First-principles data

## Fe2PO5 in Imma
PBEsol+U results
DOS near EF (about ±0.4 eV): 0.110 states/eV per atom
largest single-site spin moment (m_max): 4.039 Bohr magnetons
observed: Fe2PO5 (Pnma): ordered moment 4.22 μB (for Fe, the larger of two iron sites, at 12.1 K)

## Pb3Zr2Te7 in I4/mmm
LDA results
DOS near EF (about ±0.4 eV): 0.411 states/eV per atom

## ordered W0.375Mo0.625N in P3m1, under 4 GPa
r2SCAN results
DOS near EF (about ±0.4 eV): 0.346 states/eV per atom

## PbSiGe2 in Ima2, Ima2 order
r2SCAN results
DOS near EF (about ±0.4 eV): 0.111 states/eV per atom

## Mg6O4SeS in P-3m1
PBEsol results
DOS near EF (about ±0.4 eV): 0.044 states/eV per atom

## Ti3VO8 in P-4m2, under uniaxial strain of +1.5% in the [001] direction
PBE results
remark: doubtful: the average over energy may be far from the value at the Fermi level itself, and can even change the other way
DOS near EF (about ±0.4 eV): 0.242 states/eV per atom
spin polarization around the Fermi energy: 88.98 %

## HfTi2SnS8 in C2/m
SCAN results
DOS near EF (about ±0.4 eV): 0.132 states/eV per atom

## Hf3Nb5C2N6 in Amm2, (001)-plane biaxial strain: +2%
optB88-vdW results
DOS near EF (about ±0.4 eV): 0.350 states/eV per atom

## ordered Hf0.125Ti0.875Si in Fmmm, (100)-plane biaxial strain: +1%
PBEsol results
DOS near EF (about ±0.4 eV): 0.591 states/eV per atom
energy relative to the unstrained structure: 1.601 meV per atom
mean in-plane stress (negative in compression): 1.980 GPa

## Rb4FeSbCl12 in P4/mmm, (001)-plane biaxial strain: -3%
PBE results
DOS near EF (about ±0.4 eV): 0.203 states/eV per atom
spin polarization around the Fermi energy: 28.73 %
largest single-site spin moment (m_max): 3.847 Bohr magnetons
energy relative to the unstrained structure: 3.561 meV per atom
mean in-plane stress (negative in compression): -0.541 GPa

## Cs2LaTa2O8 in P4/mmm
PBE results
remark: doubtful: the average over energy may be far from the value at the Fermi level itself, and can even change the other way
DOS near EF (about ±0.4 eV): 0.379 states/eV per atom

## MoCr3O8 in P2/m, -2.4% uniaxial strain along [001], other dimensions held
LAK results
DOS near EF (about ±0.4 eV): 0.263 states/eV per atom
spin polarization around the Fermi energy: 78.94 %
largest single-site spin moment (m_max): 2.540 Bohr magnetons

## Ba2YTi3O8 in P4/mmm
RPBE results
DOS near EF (about ±0.4 eV): 0.321 states/eV per atom

## HfMo5CN5 in P3m1, (0001)-plane biaxial strain: -2.25%
PBE results
DOS near EF (about ±0.4 eV): 0.401 states/eV per atom
energy relative to the unstrained structure: 21.89 meV per atom
mean in-plane stress (negative in compression): -15.33 GPa

## VCrSe2 in C2/m, (001)-plane biaxial strain: +1%
PBEsol results
DOS near EF (about ±0.4 eV): 0.651 states/eV per atom
largest single-site spin moment (m_max): 3.668 Bohr magnetons

## Mo3AlC2 MAX phase, (0001)-plane biaxial strain: +2.4%
r²SCAN+rVV10 results
DOS near EF (about ±0.4 eV): 0.710 states/eV per atom

## CoNiGeSi in Pmm2, under uniaxial strain of -1.5% in the [100] direction
PBEsol results
DOS near EF (about ±0.4 eV): 0.434 states/eV per atom
spin polarization around the Fermi energy: -21.40 %
largest single-site spin moment (m_max): 0.486 Bohr magnetons
energy relative to the unstrained structure: 0.677 meV per atom
longitudinal stress in uniaxial tension (+) or compression (−): -1.168 GPa

## Nb2C in Pnma
PBEsol results
DOS near EF (about ±0.4 eV): 0.448 states/eV per atom

## Hf5ZrN6 in P-6m2, (0001)-plane biaxial strain: -1%
r2SCAN results
DOS near EF (about ±0.4 eV): 0.242 states/eV per atom
mean in-plane stress (negative in compression): -6.855 GPa

## HfTi5Si6 in Pmmm, under 5 GPa
PBE results
DOS near EF (about ±0.4 eV): 0.562 states/eV per atom

## WMoSe2Te2 in P21/m
LDA results
DOS near EF (about ±0.4 eV): 0.320 states/eV per atom

## parkerite-type Pd3Bi2Se2, +3% (010) biaxial strain, out-of-plane dimension fixed
PBE results
DOS near EF (about ±0.4 eV): 0.341 states/eV per atom
energy relative to the unstrained structure: 12.89 meV per atom
mean in-plane stress (negative in compression): 2.776 GPa

## LiAg2Al in Fm-3m
PBE results
DOS near EF (about ±0.4 eV): 0.257 states/eV per atom

## CrNbS4 in Cmmm, alternating spin-up and spin-down (010) planes
r2SCAN results
DOS near EF (about ±0.4 eV): 0.337 states/eV per atom
largest single-site spin moment (m_max): 2.612 Bohr magnetons